B1 magnesium selenide, vanadium incorporated on the magnesium sublattice, 1 out of 16
functional: DFT (r2SCAN)
cell parameter a: 5.456 Å
average distance from the impurity site to the 6 nearest atoms: 2.700 Å
relative change in volume per atom: -0.456 %

MgLaGa2Al (#119), (100) facet, t_film = 10.8 Å
functional: v2-sregTM
remark: doubtful
density of states within about 0.2 eV of the Fermi energy: 0.388 states/eV per atom

Ag3BrI2 (#44), (010) facet, t_film = 13.5 Å
functional: MVS
conduction band minimum below the vacuum level: 3.9 eV

ordered SrCaSi0.75Ge0.25 (#107)
functional: optPBE-vdW
calculated band gap: 0.4 eV

ordered GaP0.5Sb0.5 (#122), arsenic incorporated on the phosphorus sublattice (As_P), 1 out of 10
functional: DFT (r2SCAN)
substitution energy: 0.1 eV

CdZn5Se4Te2 (#157)
functional: Stillinger-Weber (force field)
VRH shear modulus G: 32.30 GPa
VRH Young's modulus: 83.98 GPa
elastic tensor component C11: 117.5 GPa
elastic tensor component C12: 51.79 GPa
elastic tensor component C13: 43.59 GPa
elastic tensor component C33: 117.3 GPa

YMnGe (#129), (101) facet, t_film = 10.3 Å
functional: hybrid DFT (HSE06)
remark: doubtful
work function φ: 4.2 eV

Y3ZnGa3Ge2 (#189)
functional: PET-OMAD-S (machine-learned potential)
remark: without LO-TO splitting
highest-frequency Γ mode without LO–TO splitting: 209 cm^-1

ordered Mg0.25Cd0.5Zn0.25Te (#160), antimony incorporated on the tellurium sublattice (Sb_Te) (next to 1 Cd and 3 Zn), 1 out of 16
functional: hybrid DFT (HSE06)
calculated HOMO-LUMO gap: 0.000 eV

V3Al (Pm-3n), Fe substituting for Al, 1 in 8
functional: DFT (r2SCAN)
cell parameter a: 4.768 Å
average distance from the impurity site to the 12 nearest atoms: 2.621 Å
relative change in volume per atom: -1.165 %

IrCo5 (Cm), (010) surface, 5.1 Å film
functional: DFT (r2SCAN)
remark: doubtful: it includes the strain energy of another functional's geometry
specific surface energy: 2.5 J/m2

RuCuAl (F-43m)
functional: hybrid DFT (HSE06)
calculated maximum bandgap in the neighbourhood of the Fermi energy: 0.209 eV
calculated HOMO-LUMO gap: 0.209 eV

NbW2S4Te2 (#8), 2D sheet, 2-layer
functional: rVV10
density of states within about 0.2 eV of the Fermi energy: 0.428 states/eV per atom

ZrSnSiGeO8 (I-4m2)
functional: rigid-ion Morse (force field)
cell volume per atom: 11 Å³/atom

dipotassium hexafluorozirconate (#15)
functional: hybrid DFT (HSE06)
cell volume per atom: 15 Å³/atom
measured: volume 14.49 Å³/atom (295 K, diffraction)

CaBi2O6 (#162)
functional: DFT (PBEsol)
electron effective mass m*: 0.34 m₀

CuAl4 (#139), neutral antisite aluminum on the copper sublattice (Al_Cu), 25-atom host supercell
functional: r²SCAN+rVV10
remark: doubtful: the k-mesh, or the interpolation on it, may be too coarse
density of states within about 0.4 eV of the Fermi energy: 0.315 states/eV per atom

tungsten monoboride (#15), selenium incorporated on the boron sublattice (Se_B), 1 out of 14
functional: r²SCAN+SOC
remark: doubtful: it includes the strain energy of another functional's geometry
substitution energy: 6.5 eV

MgLa2Cu3Zn4 (P-4m2), neutral Cu vacancy (5-fold site), 30-atom cell
functional: DFT-LDA
remark: doubtful: the cells may differ in a second way, such as a distortion that only some of them made, so their differences needn't come from the stated change
density of states within about 0.4 eV of the Fermi energy: 0.676 states/eV per atom

RhTe6Cl3 (#167), selenium incorporated on the chlorine sublattice (Se_Cl), 1 out of 12
functional: r²SCAN+D3(BJ)
cell parameter a: 14.38 Å
cell parameter along the c axis: 9.755 Å
average distance from the impurity site to the 2 nearest atoms: 2.641 Å
relative change in volume per atom: -0.202 %

Sr2RuAlO6 (#225), barium incorporated on the strontium sublattice (Ba_Sr), 1 out of 8
functional: SCAN+rVV10
remark: not the ground state; doubtful: it includes the strain energy of another functional's geometry
substitution energy: 0.4 eV

NbCo2Te3 (#11), neutral missing tellurium atom (V_Te) (next to 3 Co and 2 Nb), 24-atom host supercell
functional: r²SCAN+rVV10
density of states within about 0.4 eV of the Fermi energy: 0.491 states/eV per atom
spin polarisation near the Fermi level: -40.83 %
total magnetization of the cell: 10.38 μ_B
highest spin moment of any atom: 1.780 μ_B

HfPtSi (#11)
functional: hybrid DFT (HSE06)
density of states within about 0.4 eV of the Fermi energy: 0.181 states/eV per atom

A15 niobium-three-tin (#223)
functional: r²SCAN+rVV10
density of states within about 0.4 eV of the Fermi energy: 1.087 states/eV per atom

LaY4As5 (#12)
functional: hybrid DFT (HSE06)
calculated band gap: 0.0 eV

Hf3Pd4Bi2Sb2 (#42), scandium incorporated on the hafnium sublattice (Sc_Hf) (site 2 of 2), 1 out of 9
functional: DFT (r2SCAN)
substitution energy: -0.7 eV

Pt2PdB (#63), (110) facet, t_film = 9.7 Å
functional: DFT (r2SCAN)
density of states within about 0.2 eV of the Fermi energy: 0.548 states/eV per atom

BiSb2GaTe6 (#1), neutral missing tellurium atom (V_Te) (next to 2 Ga), supercell size: 30 atoms, reference: pure elements
functional: DFT-LDA
remark: doubtful: it includes the strain energy of another functional's geometry
formation enthalpy: 1.1 eV

Ba2LuWO6 (Fm-3m), Y substituting for Lu, 1 in 4
functional: DFT (r2SCAN)
cell parameter a: 8.344 Å
average distance from the impurity site to the 6 nearest atoms: 2.222 Å
relative change in volume per atom: 0.694 %

PtCu (#141), (001) facet, t_film = 9.5 Å
functional: r²SCAN+SOC
specific surface energy: 2.0 J/m2

Mn2CoBi3S6 (#12)
functional: DFT (PBEsol)
average distance from Mn to its 6 nearest neighbors: 2.297 Å
average distance from Co to its 6 nearest neighbors: 2.245 Å

Ga3NP2 (I-4m2), (100) surface, 5.5 Å film
functional: DFT (PBEsol)
specific surface energy: 1.0 J/m2